{"formula": "SrBe2PAs", "sg": "I4mm", "case": "(100) surface, 7.4 Å film", "xc": "r2SCAN meta-GGA", "remark": "doubtful: the cells may differ in a second way, such as a distortion that only some of them made, so their differences needn't come from the stated change", "theoretical minimum direct band gap [eV]": 1.120}
{"formula": "RhTeBr", "sg": "P3m1, no. 156", "xc": "GW (G0W0 from r2SCAN)", "theoretical minimum direct band gap [eV]": 1.884}
{"formula": "ScAgSe2", "sg": "P212121, no. 19", "case": "(100) face, 9.9 Å film", "xc": "HISS+SOC", "theoretical minimum direct band gap [eV]": 2.235}
{"formula": "In2PSb", "case": "slab cut parallel to the (110) plane, about 9 Å thick, with As for the outermost P", "xc": "TM", "theoretical minimum direct band gap [eV]": 1.134}
{"formula": "Cs2SnHg2Te4", "sg": "C2/m, no. 12", "case": "(010) face, 9.4 Å film", "xc": "vdW-DF3-opt2", "theoretical minimum direct band gap [eV]": 0.845}
{"formula": "SrCu2SiS4", "sg": "I-42m, no. 121", "case": "(100) face, 12.3 Å film", "lab value": "bulk SrCu2SiS4 (P31): smallest direct gap = 3.4 eV (powder, diffuse reflectance)", "xc": "HSE03", "theoretical minimum direct band gap [eV]": 2.398}
{"formula": "BaAl2Te4", "sg": "P4/nbm, no. 125", "case": "(100) face, 4.2 Å film", "xc": "HISS", "theoretical minimum direct band gap [eV]": 3.185}
{"formula": "PbAl2ZrO6", "sg": "P-3m1, no. 164", "case": "(10-10) face, 6.0 Å film", "xc": "vdW-DF3-opt2", "theoretical minimum direct band gap [eV]": 2.308}
{"formula": "PbCd2SeTe2", "sg": "Cm, no. 8", "case": "(010) face, 6.8 Å film", "xc": "HSE06 hybrid DFT", "theoretical minimum direct band gap [eV]": 2.061}
{"formula": "BaYAgSe3", "sg": "Cmcm", "case": "(110) surface, 4.0 Å film", "xc": "DFT-LDA", "theoretical minimum direct band gap [eV]": 1.135}
{"formula": "Ca3Zn2As4", "sg": "C2/m, no. 12", "case": "(010) face, 6.2 Å film", "xc": "HSE06 hybrid DFT", "remark": "doubtful: the gap is so narrow that the bands may be crossed or inverted", "theoretical minimum direct band gap [eV]": 0.166}
{"formula": "Bi2Te2Se", "sg": "P21/m, no. 11", "case": "(010) face, 10.8 Å film", "lab value": "bulk Bi2Te2Se (R-3m): band gap = 0.3 eV", "xc": "HSE12s", "remark": "doubtful: the cell's symmetry or starting geometry may have kept it from a lower structure", "theoretical minimum direct band gap [eV]": 0.715}
{"formula": "TlAsSe3", "sg": "P21, no. 4", "case": "(100) face, 14.3 Å film", "xc": "r2SCAN meta-GGA", "theoretical minimum direct band gap [eV]": 1.146}
{"formula": "HfSn3S5Se3", "sg": "Pm, no. 6", "case": "freestanding sheet, 2 layers", "xc": "SCAN+rVV10", "theoretical minimum direct band gap [eV]": 1.091}
{"formula": "In2SiS3", "sg": "P-1, no. 2", "case": "freestanding sheet, 2 layers", "xc": "HISS", "theoretical minimum direct band gap [eV]": 2.750, "directionally averaged hole effective mass (harmonic mean) [m0]": 1.021}
{"formula": "Ga4BAs3Sb2", "sg": "R3m, no. 160", "case": "(11-20) face, 6.0 Å film", "xc": "HISS", "theoretical minimum direct band gap [eV]": 0.784}
{"formula": "CsMgBr3 (caesium magnesium bromide)", "sg": "P63/mmc, no. 194", "xc": "GW (G0W0 from r2SCAN)", "theoretical minimum direct band gap [eV]": 6.531}
{"formula": "Ba4CaF10", "sg": "I4/m, no. 87", "case": "(101) face, 10.2 Å film", "xc": "DFT (PBEsol)", "theoretical minimum direct band gap [eV]": 5.817}
{"formula": "MgSnAt4", "sg": "C2/m", "xc": "HISS+SOC", "theoretical minimum direct band gap [eV]": 1.827}
{"formula": "AcLaS4", "case": "slab cut parallel to the (010) plane, about 8 Å thick (on the ordered crystal's own axes), with Sc for the outermost Ac", "xc": "HSE06 hybrid DFT", "theoretical minimum direct band gap [eV]": 2.106}
{"formula": "AgCl (silver monochloride)", "sg": "P42/mnm, no. 136", "lab value": "AgCl (Fm-3m): smallest direct gap = 5.1 eV (roughly, at an unstated temperature, from the absorption edge)", "xc": "HISS", "theoretical minimum direct band gap [eV]": 3.253}
{"formula": "CdSn5Se6", "sg": "C2/m, no. 12", "case": "(010) face, 18.8 Å film", "xc": "HISS", "theoretical minimum direct band gap [eV]": 0.429}
{"formula": "B5P2AsSb2", "sg": "C2, no. 5", "xc": "SG4", "theoretical minimum direct band gap [eV]": 1.606}
{"formula": "PbCN2 (lead carbodiimide)", "sg": "Pnma, no. 62", "case": "freestanding sheet, 1 layer", "xc": "HSE12s", "theoretical minimum direct band gap [eV]": 3.203}